{"formula": "antifluorite K2Se", "sg": "Fm-3m", "xc": "r2SCAN meta-GGA", "calculated band gap [eV]": 2.74}
{"formula": "Ba2TiSnO6", "sg": "P4/mmm", "xc": "SCAN", "calculated band gap [eV]": 2.18}
{"formula": "BiSnSbTe4", "case": "two-dimensional structure, +3% biaxial strain in its plane", "xc": "WC", "calculated band gap [eV]": 0.40}
{"formula": "Al5GaSb6", "sg": "Pm", "xc": "PBE0@PBE", "calculated band gap [eV]": 2.09}
{"formula": "ordered Ge0.125Si0.875C", "sg": "P3m1", "xc": "GFN1-xTB (tight binding)", "calculated band gap [eV]": 2.26}
{"formula": "cristobalite-type boron arsenate", "sg": "I-4", "case": "+3% biaxial strain in the (110) plane", "xc": "HSE06@PBE", "calculated band gap [eV]": 6.40}
{"formula": "Al2InP3", "sg": "Cmc21", "xc": "HSE06@PBE", "calculated band gap [eV]": 2.52}
{"formula": "AlGaIn2S6", "sg": "P-6m2", "case": "at 4 GPa", "xc": "DFT (PBEsol)", "calculated band gap [eV]": 0.60}
{"formula": "Ge2Si5C5", "sg": "P3m1", "case": "at 0.5 GPa", "xc": "DFT-LDA", "calculated band gap [eV]": 0.00}
{"formula": "cubic LaAlO3", "sg": "Pm-3m", "case": "-2% biaxial strain in the (001) plane", "xc": "revPBE+D3(BJ)", "calculated band gap [eV]": 2.97, "experiment": "unstrained LaAlO3 (perovskite): band gap = 5.6 eV (d-state bandgap)"}
{"formula": "Ti2CO2", "sg": "I-4m2", "case": "-2.4% biaxial strain in the (110) plane", "xc": "DFT-LDA", "calculated band gap [eV]": 0.69}
{"formula": "lanthanum niobate", "sg": "P-4m2", "xc": "DFT (PBEsol)", "calculated band gap [eV]": 1.34, "experiment": "LaNbO4 (monoclinic fergusonite, C2/c): band gap = 4.35 eV (powder, UV-vis diffuse reflectance)"}
{"formula": "AlY2InN4", "sg": "P-4m2", "case": "-0.5% uniaxial strain along [100]", "xc": "HSE06@PBE", "calculated band gap [eV]": 1.20}
{"formula": "cadmium diarsenide", "sg": "I4122", "case": "+2% biaxial strain in the (001) plane, other dimensions held", "xc": "B3LYP", "calculated band gap [eV]": 1.01, "experiment": "unstrained CdAs2 (I4122): band gap = 1.0 eV (approximate value, crystalline)"}
{"formula": "zinc-blende indium phosphide", "case": "+1.2% biaxial strain in the (001) plane", "xc": "GW (G0W0@LDA)", "calculated band gap [eV]": 1.10, "experiment": "unstrained InP (sphalerite, F-43m): band gap = 1.35 eV (at Γ)"}
{"formula": "merenskyite (palladium ditelluride)", "case": "at 2 GPa", "xc": "revPBE", "calculated band gap [eV]": 0.00, "experiment": "PdTe2 (C6, P-3m1) at ambient pressure: band gap = 0 eV (a metal, no gap)"}